{"formula": "Ti3AuC", "sg": "No. 221", "case": "neutral point defect Au_i, 40-atom cell, chemical potentials of the pure elements", "xc": "OFR2", "remark": "doubtful: it includes the strain energy of another functional's geometry", "ΔE_f [eV]": 2.8}
{"formula": "CoCuAl4", "sg": "No. 156", "case": "neutral point defect Cu_Al (next to 6 Al, 3 Co and 3 Cu), supercell of 24 atoms", "xc": "PBEsol+DMFT", "maximum long-time d-shell magnetic moment in the paramagnetic phase [Bohr magnetons]": 0.361, "maximum short-time (τ = 0) d-shell moment [Bohr magnetons]": 1.406}
{"formula": "Co2Ni3Si10", "sg": "I4/mmm", "case": "Al substituting for Si (site 3 of 3), 10% Al", "xc": "AM05", "average DOS within approximately ±0.4 eV of the Fermi level [states/eV per atom]": 0.207}
{"formula": "SrMg6Ge2", "sg": "No. 123", "case": "point defect Si_Ge, site fraction 1/8", "xc": "r2SCAN", "average DOS within approximately ±0.4 eV of the Fermi level [states/eV per atom]": 0.307}
{"formula": "Ti5S4", "sg": "No. 87", "xc": "PBEsol", "bulk modulus [GPa]": 105}
{"formula": "ZrCrNi4", "sg": "No. 216", "case": "point defect Ta_Zr, site fraction 1/4", "xc": "r2SCAN", "remark": "not the ground state", "substitutional energy [eV]": 0.7}
{"formula": "CsHg2TlSe4", "sg": "No. 23", "xc": "PBEsol", "transverse acoustic velocity v_T in polycrystalline form [km/s]": 1.084, "Θ_D (elastic) [K]": 111.6}
{"formula": "Sr2CdAsSb", "sg": "Cmc21", "case": "Sn substituting for Sb, 1 in 6", "xc": "HSE06", "remark": "doubtful", "substitutional energy [eV]": 1.7}
{"formula": "Sn4PtS3Se7", "sg": "No. 8", "case": "ultrathin sheet, 1 layer thick", "xc": "HSE06", "remark": "doubtful", "ionization energy [eV]": 6.5}
{"formula": "Fe12ZnInGe2", "sg": "I4/mmm", "xc": "SevenNet-l3i5 (machine-learned potential)", "transverse acoustic velocity v_T in polycrystalline form [km/s]": 2.397, "Θ_D (elastic) [K]": 346.8}
{"formula": "MgTi", "sg": "No. 129", "case": "(101)-oriented surface, 10.9-Å-thick slab", "xc": "LDA", "electron work function [eV]": 3.6}
{"formula": "InAl2Sb3", "sg": "Pm", "case": "neutral Al vacancy (site 3 of 4), 24-atom cell, from the pure elements", "xc": "r2SCAN", "remark": "doubtful", "ΔE_f [eV]": 2.7}
{"formula": "BaMgY2O5", "sg": "No. 71", "case": "(100)-oriented surface, 3.8-Å-thick slab", "xc": "TPSS", "ionization energy [eV]": 4.2}
{"formula": "SrAg5Se4", "sg": "No. 71", "xc": "r2SCAN", "computed VBM–CBM gap [eV]": 0.0}
{"formula": "La4GePTe2", "sg": "P2/m", "case": "Se substituting for P, 1 in 4", "xc": "LDA", "average DOS within approximately ±0.4 eV of the Fermi level [states/eV per atom]": 0.342}
{"formula": "scheelite-type CaMoO4", "sg": "I41/a", "xc": "optPBE-vdW", "computed maximum bandgap in the neighbourhood of the Fermi energy [eV]": 3.437, "computed energy gap between occupied and unoccupied states [eV]": 3.437, "experimental value": "band gap 4.5 eV (tetragonal scheelite, single crystal, optical absorption)"}
{"formula": "TiPt2Se3Te3", "sg": "No. 156", "case": "point defect Br_Te (site 3 of 3), site fraction 1/12", "xc": "r2SCAN+rVV10", "remark": "doubtful: the cells may be in different spin or electronic states, so their differences needn't come from the stated change", "average DOS within approximately ±0.4 eV of the Fermi level [states/eV per atom]": 0.371, "spin polarization P close to the Fermi level [%]": 31.92, "total magnetic moment per cell [Bohr magnetons]": 1.51, "maximum spin magnetic moment on a single atom [Bohr magnetons]": 0.577}
{"formula": "CaHfIr", "sg": "No. 129", "case": "(100)-oriented surface, 11.2-Å-thick slab", "xc": "vdW-DF-C09", "electron work function [eV]": 2.7}
{"formula": "CaAuAs", "sg": "No. 186", "case": "neutral point defect V_Ca, 24-atom cell, chemical potentials of the pure elements", "xc": "HSE06", "remark": "doubtful: it includes the strain energy of another functional's geometry", "ΔE_f [eV]": 3.2}
{"formula": "MnAlSi", "sg": "No. 107", "case": "(110)-oriented surface, 6.4-Å-thick slab", "xc": "PBEsol", "magnetization M [μB per atom]": 0.4}
{"formula": "CaV2Ga4", "sg": "No. 139", "xc": "PET-OMAD-S (machine-learned potential)", "remark": "without LO-TO splitting", "highest phonon wavenumber at q = 0 (without LO–TO splitting) [cm⁻¹]": 265}
{"formula": "Ir3Co5", "sg": "No. 139", "case": "point defect Fe_Co (next to 8 Co and 4 Ir), site fraction 1/20", "xc": "PBEsol+DMFT", "maximum long-time d-shell magnetic moment in the paramagnetic phase [Bohr magnetons]": 2.365, "maximum short-time (τ = 0) d-shell moment [Bohr magnetons]": 2.697}
{"formula": "α-AgGaO2", "sg": "No. 166", "xc": "r2SCAN+rVV10+SOC", "computed maximum bandgap in the neighbourhood of the Fermi energy [eV]": 1.091, "computed energy gap between occupied and unoccupied states [eV]": 1.091, "experimental value": "band gap 2.5 eV (3-layer polytype, powder, diffuse reflectance)"}
{"formula": "Y6AsSe5", "sg": "C2/m", "case": "(010) surface, 6.0 Å film", "xc": "r2SCAN", "remark": "doubtful", "average DOS within approximately ±0.2 eV of the Fermi level [states/eV per atom]": 0.512}